First-principles data

formula & symmetry & lab value & method & remark & atomic volume [Å^3/atom] \\
\hline
MgSc4AgZn2 & R-3m & - & MACE-MPA-0 (machine-learned potential) & - & 20.2 \\
PdNi$_{2}$Au$_{3}$Sn$_{6}$ & P$\bar{3}$m1, No. 164 & - & PET-OMat-S (machine-learned potential) & - & 20.8 \\
NbPd$_{6}$Zn & P4/mmm, No. 123 & - & SOGGA & - & 14.4 \\
WPd$_{5}$Cu$_{4}$ & P4/mmm, No. 123 & - & EAM (force field) & doubtful: it relaxed to a cell whose proportions differ from the given one's by over 8% & 14.1 \\
indium phosphide & - & volume 25.03 Å³/atom (diffraction) & PBEsol & - & 25.4 \\
Co$_{4}$PtNi$_{4}$ & I4/mmm, No. 139 & - & PBEsol & - & 11.0 \\
Bi$_{2}$S$_{2}$Te & R3m, No. 160 & - & HSE06+D3 & - & 28.8 \\
MgPt$_{2}$In & I4/mmm, No. 139 & - & r2SCAN & - & 16.5 \\
YSeO$_{3}$F & P2$_{1}$/c, No. 14 & - & r2SCAN & - & 13.5 \\
Ti2TaNbN4 & I4/mmm & - & PBEsol & - & 9.9 \\
BaCu$_{2}$GaS$_{4}$ & I$\bar{4}$2m, No. 121 & - & PET-OMAD-S (machine-learned potential) & - & 20.5 \\
Fe10Ga5Sn & Immm & - & PBEsol & - & 12.3 \\
MnCo2Ni5 & Fmm2 & - & MACE-MPA-0 (machine-learned potential) & - & 11.2 \\
ordered MgIn$_{0.5}$Ga$_{0.5}$ & F222, No. 22 & - & MACE-MPA-0 (machine-learned potential) & - & 22.0 \\
yttrium dialuminide & I4$_{1}$/amd, No. 141 & - & SOGGA & - & 19.7 \\
Co$_{5}$Al$_{6}$ & Immm, No. 71 & - & PBEsol & - & 12.1 \\
Ca$_{4}$PdIn & C2/c, No. 15 & - & MACE-MPA-0 (machine-learned potential) & - & 31.3 \\
HfTi3Zr8N4 & C2/m & - & r2SCAN & - & 17.2 \\
GaSnTe & R$\bar{3}$m, No. 166 & - & LDA & - & 31.3 \\
Ti3SnO8 & P2 & - & HSE06 & - & 10.6 \\
CsKLu$_{2}$P$_{2}$O & I4mm, No. 107 & - & HSE06 & - & 26.6 \\
Ag2F5 & C2/c & Ag2F5 (P-1): volume 13.96 Å³/atom (diffraction) & PBEsol & - & 14.7 \\
Sr$_{3}$RhC$_{3}$P$_{2}$N & Pm, No. 6 & - & r2SCAN & - & 21.6 \\
HfZr$_{5}$GaBi$_{2}$ & Amm2, No. 38 & - & PBEsol & - & 22.0 \\